DFT results

Q: What does PBE+SOC give for SnTiC2 (space group No. 166) (at 6 GPa)?
A: The density of states within about 0.2 eV of the Fermi level is 0.196 states/eV per atom and the mean Fermi velocity is 5.079 10⁵ m/s.

Q: What does DFT-PBE give for ordered TiNb0.5Ta0.5Si2 (space group No. 47) ((010) in-plane biaxial strain of -1.6%) (remark: doubtful: the k-mesh, or the interpolation on it, may be too coarse)?
A: The density of states within about 0.2 eV of the Fermi level is 0.528 states/eV per atom.

Q: What does DFT-PBEsol give for V3B4 (space group No. 71) ((001) in-plane biaxial strain of +1.6%)?
A: The density of states within about 0.2 eV of the Fermi level is 0.426 states/eV per atom, the energy relative to the unstrained cell is 8.643 meV/atom and the mean in-plane stress, positive in tension is 10.27 GPa.

Task: estimate the DFT-PBE result for CoCu2Al3 (space group No. 42) (at 10 GPa).
Answer: density of states within about 0.2 eV of the Fermi level 0.487 states/eV per atom

Task: estimate the DFT-PBE result for Sr2SbVO6 (space group Pm) (+1% uniaxial strain along [100]).
Answer: density of states within about 0.2 eV of the Fermi level 0.169 states/eV per atom, spin polarisation near the Fermi level 71.20 %, largest spin moment on one atom 0.629 μB, energy relative to the unstrained cell 0.371 meV/atom and uniaxial stress, positive in tension 0.817 GPa

Task: estimate the DFT-r2SCAN result for PbRuS4 (space group No. 65).
Answer: density of states within about 0.2 eV of the Fermi level 0.888 states/eV per atom

Task: estimate the DFT-PBE result for a sheet of AgTa2S4.
Answer: density of states within about 0.2 eV of the Fermi level 0.325 states/eV per atom

Task: estimate the DFT-r2SCAN result for AlAs (space group No. 225) (constrained to the SnAs lattice).
Answer: density of states within about 0.2 eV of the Fermi level 0.570 states/eV per atom and mean Fermi velocity 6.547 10⁵ m/s

Task: estimate the DFT-PBE result for FePd6Au (space group No. 123) ((110) in-plane biaxial strain of +0.5%).
Answer: density of states within about 0.2 eV of the Fermi level 0.983 states/eV per atom, spin polarisation near the Fermi level -33.54 %, largest spin moment on one atom 3.300 μB, energy relative to the unstrained cell 0.640 meV/atom and mean in-plane stress, positive in tension 1.310 GPa

Q: What does DFT (LDA) give for MnP-type NiGe ([001], [100] shear strain component = +3%)?
A: The density of states within about 0.2 eV of the Fermi level is 0.305 states/eV per atom.

Q: What does DFT-PBEsol give for V3Co2NiSi3 (space group No. 156)?
A: The density of states within about 0.2 eV of the Fermi level is 0.566 states/eV per atom and the largest spin moment on one atom is 0.000 μB.

Task: estimate the DFT-PBE result for AgCu2In (space group No. 156) (remark: doubtful).
Answer: density of states within about 0.2 eV of the Fermi level 0.280 states/eV per atom

Q: What does PW91 give for BaRu2As2 (space group No. 139) (at 20 GPa)?
A: The density of states within about 0.2 eV of the Fermi level is 0.380 states/eV per atom.

Q: What does r2SCAN+rVV10 give for ThRu2Ge2 (space group No. 139)?
A: The density of states within about 0.2 eV of the Fermi level is 0.436 states/eV per atom.

Task: estimate the SCC-DFTB (tight binding) result for Ag (space group R-3m) (-1.5% uniaxial strain along [1-100]).
Answer: density of states within about 0.2 eV of the Fermi level 0.342 states/eV per atom, mean Fermi velocity 11.26 10⁵ m/s, energy relative to the unstrained cell 0.697 meV/atom and uniaxial stress, positive in tension -0.632 GPa

Task: estimate the DFT (LDA) result for CuAlTe2 (space group No. 166).
Answer: density of states within about 0.2 eV of the Fermi level 0.479 states/eV per atom and mean Fermi velocity 5.674 10⁵ m/s

Task: estimate the DFT-PBEsol result for Ag2In2Si (space group No. 8) (at 4 GPa).
Answer: density of states within about 0.2 eV of the Fermi level 0.353 states/eV per atom

Q: What does DFT (LDA) give for Sn3SiGe2 (space group Imm2) (+1% biaxial strain in the (001) plane) (remark: doubtful)?
A: The density of states within about 0.2 eV of the Fermi level is 0.061 states/eV per atom.

Task: estimate the PW91 result for ScAg (space group Pm-3m) (on the lattice of LaAg).
Answer: density of states within about 0.2 eV of the Fermi level 1.207 states/eV per atom

Q: What does r2SCAN+D4 give for RbAu5 (space group No. 191)?
A: The density of states within about 0.2 eV of the Fermi level is 0.213 states/eV per atom.

Task: estimate the r2SCAN+SOC result for LaGaGe (space group No. 109).
Answer: density of states within about 0.2 eV of the Fermi level 0.318 states/eV per atom

Task: estimate the DFT-PBEsol result for TaMoRuCo (space group No. 47).
Answer: density of states within about 0.2 eV of the Fermi level 1.033 states/eV per atom and mean Fermi velocity 4.499 10⁵ m/s

Task: estimate the DFT-PBE result for BaAu4Bi2 (space group No. 166).
Answer: density of states within about 0.2 eV of the Fermi level 0.338 states/eV per atom

Task: estimate the DFT-r2SCAN result for InBSb2 (space group No. 160).
Answer: density of states within about 0.2 eV of the Fermi level 0.154 states/eV per atom and mean Fermi velocity 4.375 10⁵ m/s

Q: What does DFT (LDA) give for ordered Hf0.5Zr0.5VSi2 (space group No. 25)?
A: The density of states within about 0.2 eV of the Fermi level is 0.512 states/eV per atom.

Q: What does SCAN give for LuCuSn (space group No. 186)?
A: The density of states within about 0.2 eV of the Fermi level is 0.137 states/eV per atom.

Q: What does DFT (LDA) give for beta-FeB?
A: The density of states within about 0.2 eV of the Fermi level is 0.826 states/eV per atom, the spin polarisation near the Fermi level is -76.50 % and the largest spin moment on one atom is 1.123 μB.
In experiments on FeB (Pnma), the ordered moment is 1.1 μB (for Fe, 4 K, magnetisation).

Q: What does DFT-PBEsol give for In3GaNSb3 (space group Pmm2)?
A: The density of states within about 0.2 eV of the Fermi level is 0.232 states/eV per atom, the shear modulus (Hill average) is 18.73 GPa and the Young's modulus (Hill average) is 50.59 GPa.

Task: estimate the r2SCAN+rVV10 result for Pd3Au3Sn2 (space group R-3m) (on the lattice of Co3Au3Sn2).
Answer: density of states within about 0.2 eV of the Fermi level 0.292 states/eV per atom

Q: What does DFT-PBE give for MoRu3 (space group No. 187) (ε_[11-20] = +1.5%, uniaxial)?
A: The density of states within about 0.2 eV of the Fermi level is 0.982 states/eV per atom, the mean Fermi velocity is 4.604 10⁵ m/s, the energy relative to the unstrained cell is 3.031 meV/atom and the uniaxial stress, positive in tension is 5.033 GPa.

Q: What does DFT-PBE give for Ge2Si (space group No. 139)?
A: The density of states within about 0.2 eV of the Fermi level is 0.440 states/eV per atom, the mean Fermi velocity is 11.12 10⁵ m/s and the energy relative to the Imm2 structure is 385.4 meV/atom.

Q: What does DFT-PBE give for RuNiAl2 (space group No. 123) (ε_[100] = -1%, uniaxial)?
A: The density of states within about 0.2 eV of the Fermi level is 0.346 states/eV per atom and the mean Fermi velocity is 5.334 10⁵ m/s.